How well do first-principles methods describe ZrZn22 (Fd-3m)?

### Volume
| source | value | notes |
|---|---|---|
| DFT-r2SCAN | 14.65 Å³/atom | calculated |
| lab | 15.24 Å³/atom | diffraction |